r2SCAN meta-GGA run on ZnO (F-43m), +5.4% shear strain between [001] and [110] finished: calculated direct band gap = 1.060 eV [experimental value: unstrained ZnO (zinc blende, F-43m): band gap = 3.27 eV]
DFT (PBE) run on matlockite (PbFCl) finished: calculated direct band gap = 3.509 eV [experimental value: optical gap = 4.59 eV (single crystal, transmission edge)]
PBE0@PBE run on Cd4PTe2Br (Pmm2, #25) finished: calculated direct band gap = 1.577 eV
LAK run on Y2Al3BN6 (P3m1, #156), on the lattice of In2Al3BN6 finished: calculated direct band gap = 2.350 eV
HSE06@PBE run on ordered Ga0.2Al0.8As (I-4, #82), on the lattice of GaAl4P5 finished: calculated direct band gap = 2.503 eV
HSEsol run on Hf2ZrTiS8, two-dimensional (2D) nanosheet finished: calculated direct band gap = 1.472 eV
HSE06 hybrid DFT run on LiGaMo2O8 (P-1, #2), -3.6% biaxial strain in the (010) plane finished: calculated direct band gap = 4.651 eV
PBE0@PBE run on Au2ClBr (I41md), -3.6% biaxial strain in the (001) plane, other dimensions held finished: calculated direct band gap = 3.301 eV
HSE06 hybrid DFT run on Ti4N4Cl3Br, two-dimensional (2D) nanosheet finished: calculated direct band gap = 1.534 eV
PBE0 run on ordered Sc0.5Al0.5N (P3m1, #156) finished: calculated direct band gap = 5.338 eV
GW (G0W0@PBE) run on Li3Bi (P63/mmc), +2.4% uniaxial strain along [11-20], other dimensions held finished: calculated direct band gap = 1.389 eV
GW (G0W0@PBE) run on ordered Al1.5Ga0.5S3 (R3, #146), +0.75% uniaxial strain along [0001] finished: calculated direct band gap = 3.032 eV
HSE06 hybrid DFT run on ordered AlP0.2As0.8 (R3m, #160) finished: calculated direct band gap = 2.869 eV
r2SCAN meta-GGA run on Cs6OCl4 (R-3c, #167), +2% uniaxial strain along [0001] finished: calculated direct band gap = 2.527 eV
optB88-vdW run on HfSn3O6 (P4/mmm, #123) finished: calculated direct band gap = 1.919 eV
HSE06@PBE run on ZnSnGe2O4 (Cm, #8) finished: calculated direct band gap = 2.134 eV
HSE06 hybrid DFT run on Sc4YN5 (C2/m, #12) finished: calculated direct band gap = 1.880 eV
PBE0@PBE run on GaAlS3 (C2/m, #12) finished: calculated direct band gap = 3.146 eV
GW (G0W0@PBE) run on TiSi2C3 (I-4m2, #119), -1% biaxial strain in the (001) plane finished: calculated direct band gap = 1.326 eV
PBE+D3(BJ) run on sinoite (Si2N2O), +0.5% uniaxial strain along [001] finished: calculated direct band gap = 5.019 eV
DFT (PBE) run on Ta3SbO10 (Pmm2, #25) finished: calculated direct band gap = 1.657 eV
DFT-LDA run on GaB2N2P (Cm, #8), at 15 GPa finished: calculated direct band gap = 1.136 eV
HSE03 run on InTe, two-dimensional (2D) nanosheet, -1% biaxial strain in its plane finished: calculated direct band gap = 2.079 eV
HSE06@PBE run on LaYAl2O6 (R32, #155), -0.8% biaxial strain in the (0001) plane finished: calculated direct band gap = 6.701 eV